DFT-PBEsol gives hexagonal HfIrSi [P-62m] an E_f of -1.10 eV/atom.
MACE-MPA-0 (machine-learned potential) gives tetragonal CrMoN2 [P4/mmm] a lowest optical-branch frequency at the BZ center (negative for an imaginary mode) of -167.2 cm-1.
DFT (LDA) gives cubic TaW3 [Pm-3n] (+2% biaxial strain in the (110) plane, other dimensions held) a computed bandgap of 0.00 eV.
DFT-PBEsol gives a freestanding sheet of tantalum iridium telluride (-0.5% biaxial strain in its plane) an E_strain of 0.633 meV/atom and an average in-plane stress (tensile positive) of -0.498 N/m.
vdW-DF2 gives triclinic vanadyl arsenate [P-1] (+3% biaxial strain in the (001) plane) a volume per atom of 16.6 Å^3/atom. Measurements on unstrained VAsO5 (P21/c) find a volume of 11.92 Å³/atom (298 K, diffraction).
DFT-r2SCAN predicts that tetragonal TaNbRu2 [P4mm] (at 2 GPa) has a volume per atom of 15.7 Å^3/atom.
DFT (LDA) predicts that tetragonal YCu4Al8 [I4/mmm] (+2% biaxial strain in the (100) plane) has a near-Fermi-level density of states (DOS, window half-width ≈ 0.4 eV) of 0.292 states/eV per atom.
PET-MAD-S 1.6 (machine-learned potential) gives trigonal LiCuIBr [P3m1] a compression modulus of 30 GPa.